Simulation summary

When Mg4HgPbSe4Te2 (space group Cm) is calculated with hybrid DFT (HSE06), the computed band gap is 1.7 eV.
Experimentally, GaS (2H hexagonal, P63/mmc) has a band gap of 2.7 eV (few layers, 5 layers, spectroscopic imaging ellipsometry). We ran HSE06+D3(BJ) on an isolated sheet of gallium(II) sulfide (space group C2/m) (2 layers) and found that its computed band gap is 3.0 eV.
When the (010) surface plane of potassium hexafluoroarsenate (space group C2/m) (11.5 Å film) is calculated with DFT (PBEsol), the computed band gap is 5.5 eV.
When CdZn4Te5 (space group I-4) is calculated with HISS+SOC, the computed band gap is 2.0 eV.
We ran hybrid DFT (HSE06) on a (11-20) film of Co2Ni7 (about 8 Å thick ({211} on the underlying cubic axes), with Al for the outermost Ni) and found that its computed band gap is 0.0 eV.
We ran evGW0@r2SCAN on Cu2Y2O2SeS (space group Imma) and found that its computed band gap is 2.3 eV.
As measured, Al2O3 (phase not stated) has a band gap of 8.8 eV (approximate). We ran hybrid DFT (HSE06) on alumina (space group Cmc2_1) and found that its computed band gap is 6.1 eV.
When HgCdMg2Se4 (space group Cm) is calculated with r2SCAN+D4, the computed band gap is 1.0 eV.
When the (100) surface plane of Ni2YLa2B2N3 (space group I4/mmm) (7.3 Å film) is calculated with DFT (r2SCAN), the computed band gap is 0.0 eV.
When the (010) surface plane of Pb2Cs2STe2 (space group C2/m) (7.9 Å film) is calculated with hybrid DFT (HSE06), the computed band gap is 2.2 eV.
When the (100) surface plane of Ga2In2S3Se3 (space group C2) (14.3 Å film) is calculated with mBEEF, the computed band gap is 0.8 eV.
We ran PBEsol+DMFT on Ni6PtCo4Fe (space group Immm) and found that its computed band gap is 0.0 eV.
When the (010) surface of MgCdZnTe3 (space group Imm2) (6.7 Å film) is calculated with mTASK, the computed band gap is 3.0 eV.
We ran DFT (r2SCAN) on Ga4Ti2La (space group I4/mmm) and found that its computed band gap is 0.0 eV.
We ran SG4 on Ga2InAg3Se6 (space group C2/m) and found that its computed band gap is 0.0 eV.
When MoIr4Cu3Al4 (space group C2) is calculated with hybrid DFT (HSE06), the computed band gap is 0.0 eV.
When the (11-20) surface plane of Pb2HgSr4 (space group R-3m) (8.5 Å film) is calculated with hybrid DFT (HSE06), the computed band gap is 0.2 eV.
When the (10-10) surface plane of Cr2Mo (space group P6_3/mmc) (4.1 Å film) is calculated with TM, the computed band gap is 0.0 eV.
We ran hybrid DFT (HSE06) on the (11-20) surface of RhPt3 (space group R-3m) (12.4 Å film) and found that its computed band gap is 0.0 eV.
When Rh6VTi5 (space group Immm) is calculated with HISS, the computed band gap is 0.0 eV.
We ran DFT (PBEsol) on the (010) surface plane of Zr2HfN (space group Immm) (6.6 Å film) and found that its computed band gap is 0.0 eV.
When the (110) surface plane of RuTi3 (space group P4/mmm) (6.4 Å film) is calculated with WC, the computed band gap is 0.0 eV.
We ran DFT (r2SCAN) on the (100) surface plane of MoNb5Ti2 (space group I4/mmm) (11.4 Å film) and found that its computed band gap is 0.0 eV.
When Ag12Al5Ga (space group P-62m) is calculated with HSE12s, the computed band gap is 0.0 eV.